Calculated properties

Ba substituting for Sr in infinite-layer SrCuO2 in P4/mmm (1 in 8) was studied in optB88-vdW (remark: doubtful: it includes the strain energy of another functional's geometry), where its substitution energy equals 0.61 eV.

Measurements on BaGe3 (I4/mmm) find a band gap of 0 eV (a metal, no gap). Within DFT-PBEsol, tI32-BaGe3 is found to have a calculated band gap of 0.00 eV.

Neutral Ag_Ni in silver nickel gallium fluoride AgNi2GaF8 in Cmmm (24-atom supercell) was studied in DFT-PBEsol (remark: doubtful: the moment doesn't fit the electron count, so bands are partly filled on this k-mesh), where its net spin moment of the cell equals 5.989 μB and its largest spin moment on one atom equals 1.686 μB.

Within sX-LDA, a (10-10)-oriented surface of cesium magnesium iodide CsMgI3 in P63/mmc (t_film = 21.1 Å) (remark: doubtful: it includes the strain energy of another functional's geometry) is found to have a surface energy of 0.09 J/m².

Within MACE-MPA-0 (machine-learned potential), the (100) surface of Cd5SeTe4 in I-4m2 (4.5 Å film) is found to have a surface energy of 0.15 J/m².

Within DFT-r2SCAN, the palladium germanide Pd2Ge3 in Pnma is found to have a lattice constant a of 16.79 Å, a lattice constant b of 3.236 Å and a lattice constant c of 6.340 Å.

Within HSEsol, a (001)-oriented surface of intermetallic CaIrIn4 in Pmma (t_film = 22.3 Å) is found to have a density of states within about 0.2 eV of the Fermi level of 0.345 states/eV per atom.

Within DFT (LDA), Bi_Sb in yttrium antimonide Y2Sb in I4/mmm (1 out of 10) is found to have a density of states within about 0.4 eV of the Fermi level of 1.099 states/eV per atom.

Hf_Nb (site 2 of 5) in CrNb5CN5 in Pm (1 out of 10) was studied in DFT-HSE06 (remark: not the ground state; doubtful: it includes the strain energy of another functional's geometry), where its substitution energy equals -1.04 eV.

Within DFT-HSE06, Ru_Ag in Ag in Fm-3m (1 out of 27) (remark: doubtful) is found to have a substitution energy of 2.22 eV.

Within DFT-r2SCAN, Sr_Hf in NaCl-type HfC (1 out of 16) is found to have a lattice constant a of 4.676 Å, a mean distance from the doped site to its 6 nearest neighbours of 2.470 Å and a change in volume per atom of 2.717 %.

Measurements on Be2C (Fm-3m) find a Poisson's ratio of 0.1. antifluorite Be2C was studied in SG4, where its Poisson's ratio (Hill average) equals 0.084, its longitudinal speed of sound in a polycrystal equals 14.51 km/s, its transverse speed of sound in a polycrystal equals 9.780 km/s and its elastic Debye temperature equals 1690 K.